| Crystal | Symmetry | Case | Functional | Remark | Result | experiment |
|---|---|---|---|---|---|---|
| Rb4HCl2Br | P2/m | +1% strain along [100], no Poisson relaxation | HSE06 | without LO-TO splitting | top optical phonon 433 cm⁻¹ | - |
| CaMg2AsP | P-3m1 | 2 + 2 superlattice | PBEsol | - | energy of formation -1.0 eV per atom | - |
| BaAu2Ga2 intermetallic | I4/mmm | +1.5% [001] uniaxial strain | r2SCAN | - | lowest optical phonon at the zone centre (negative if imaginary) 56.07 cm⁻¹ | - |
| MgCd3S2Se2 | Pm | - | PBEsol+U | - | computed band gap 1.1 eV | - |
| zinc-blende BeO | - | at 2 GPa | r2SCAN | - | lattice constant a 3.790 Å; density 3.051 g/cm³; mean distance to the nearest neighbour 1.641 Å; shortest distance from Be to its first shell of neighbours 1.641 Å; longest distance from Be to its first shell of neighbours 1.641 Å; change in volume -0.886 % | BeO (α, P63mc) at ambient pressure: density = 3.01 g/cm³ |
| ordered W0.6Mo0.4C | P-6m2 | - | r2SCAN | - | resistivity at 300 K 11 μΩ cm | - |
| PbGeSi4 | Imm2 | - | PBEsol | - | bulk modulus 71 GPa | - |
| Cd3ZnO4 | Pm | - | HSE06 | - | computed band gap 1.1 eV | Cd3ZnO4 (alloy, Fm-3m): optical gap = 2.8 eV |
| YLuH4 (yttrium lutetium hydride) | P4/mmm | 1/1 superlattice | PBEsol | - | resistivity from phonons at 300 K (in the basal plane) 12.67 μΩ cm; resistivity from phonons at 300 K (along c) 12.74 μΩ cm; electron-phonon coupling constant λ 0.252; electrons' mean free path at 300 K 11.65 nm | - |
| Cu3PTe4 | P-43m | - | r2SCAN | without LO-TO splitting | top optical phonon 257 cm⁻¹ | - |
| SrMgZn3 | I-4m2 | - | r2SCAN | - | resistivity at 300 K 14 μΩ cm | - |
| Pd2AgAu intermetallic | P2/m | - | BLYP | doubtful: it includes the strain energy of another functional's geometry | energy of mixing from PdAg and PdAu in the R-3m structure -16.72 meV/atom | - |
| CaAgIn intermetallic | I4/mmm | at the lattice parameters of CaMgIn | LDA | - | density of states within about 0.2 eV of the Fermi level 0.595 states/eV per atom | - |
| IrAgCu3 intermetallic | Cm | under biaxial strain of +3.6% in the (001) plane, other dimensions fixed | SOGGA11 | - | density of states within about 0.2 eV of the Fermi level 0.644 states/eV per atom; energy relative to the unstrained cell 36.59 meV/atom; mean in-plane stress, positive in tension 11.27 GPa | - |
| AgNiO2 (silver nickel oxide) | C2/m | - | HSE06 | - | computed band gap 0.0 eV | - |
| HfVAl2 intermetallic | P4/mmm | - | MACE-MPA-0 (machine-learned potential) | - | bulk modulus 133 GPa | - |